DFT results

## rock-salt RbF [Fm-3m]
r2SCAN0 results
volume: 22.1 Å^3/atom
measured: volume = 22.43 Å³/atom (diffraction)

## V2C [#60]
r2SCAN meta-GGA results
cell parameter a: 4.514 Å
b-axis lattice constant: 5.737 Å
c-axis lattice parameter: 5.004 Å
measured: a = 4.57, b = 5.742, c = 5.026 Å (diffraction, on the paper's own axes)

## EuCd2P2 [#164]
r2SCANh results
calculated direct band gap: 0.79 eV
measured: band gap = 1.23 eV (4 K, infrared transmission edge)

## LuNi2B2C [#139]
DFT (PBEsol) results
compressional wave velocity vp: 5.97 km s⁻¹
shear sound velocity: 3.00 km s⁻¹
Debye temperature (ΘD): 455 K
measured: Debye temperature = 409 K (single crystal, 77 K, from elastic constants, from ultrasonic single-crystal elastic constants)

## La4FeSb2S10 [#57]
r2SCAN+rVV10, corrected for spin-orbit coupling results
heat of formation: -1.67 eV per atom

## zircon-type HoVO4
B3LYP results
cell parameter a: 7.149 Å
c-axis lattice parameter: 6.299 Å
measured: a = 7.121, c = 6.293 Å (diffraction)

## Dy2O3 [#206], on the r2SCAN structure
HSE06 hybrid DFT results
remark: 4f levels left out
calculated direct band gap: 5.51 eV
measured: band gap = 5.0 eV

## CsBa2SnS4Cl [#14], on the r2SCAN+rVV10 structure
G0W0@r2SCAN, plus r2SCAN's shift by spin-orbit coupling results
calculated bandgap: 4.49 eV
measured: CsBa2SnS4Cl (α, monoclinic): band gap = 2.6 eV

## huebnerite MnWO4
HSE06+D3 results
remark: D3 may have made this false
static relative permittivity: 14.9
measured: static permittivity = 14.3 (298 K, eps22 component, 5-500 kHz)

## Na2CdGe2Se6 [#9], on the r2SCAN+rVV10 structure
CAM-B3LYP results
calculated direct band gap: 4.99 eV

## KYbSiS4 [#4]
vdW-DF-cx results
μ_spin(Yb): 0.54 μB

## CsTi3Bi5 [P6/mmm]
r2SCAN+D3 results
elastic stiffness constant C33: 27.2 GPa
elastic stiffness constant C44: 12.6 GPa
elastic stiffness constant C66: 25.6 GPa

## rutile FeF2 [#136]
r2SCAN+D3 results
remark: D3 may have made this false
heat of formation: -2.39 eV per atom
measured: formation enthalpy = -705.8 kJ/mol, or -2.438 eV/atom (rutile type, 298 K)

## antifluorite Mg2Ge [#225]
DFT (PBE) results
cell parameter a: 6.415 Å
measured: a = 6.378 Å

## schreibersite (Fe3P)
DFT (PBEsol) results
magnetization M: 1.30 μB/atom
measured: saturation moment per atom = 1.38 μB

## Magnéli phase V5O9 [P-1]
DFT (PBEsol) results
magnetization M: 0.50 μB/atom

## corundum-type V2O3
B3LYP results
volume: 10.3 Å^3/atom
measured: volume = 9.91 Å³/atom (diffraction)

## Sr2CuO2Br2 [#139], on the r2SCAN+rVV10 structure
r2SCAN+rVV10 with independent particles and HSE06's gap, at 589 nm results
index of refraction (n): 2.10
refractive index anisotropy (Δn): 0.327

## MnGeAs2 [I-42d]
SCAN results
heat of formation: -0.14 eV per atom

## CsIO3 [#160], on the r2SCAN structure
DD-r2SCANH with spin-orbit coupling results
calculated bandgap: 5.52 eV
measured: band gap = 4.2 eV (powder)

## Mo5Ge3 [P63/mcm]
vdW-DF3-opt2 results
cell parameter a: 7.414 Å
c-axis lattice parameter: 5.115 Å

## LuAu2 [#139]
RPBE results
cell parameter a: 3.725 Å
c-axis lattice parameter: 9.068 Å
measured: a = 3.623, c = 8.875 Å (MoSi2 type)

## Th3Si2 [#127]
vdW-DF3-opt2 results
cell parameter a: 7.816 Å
c-axis lattice parameter: 4.133 Å
measured: a = 7.841, c = 4.166 Å (tetragonal)

## AgTaO3 [#161]
revPBE+D3 results
heat of formation: -1.89 eV per atom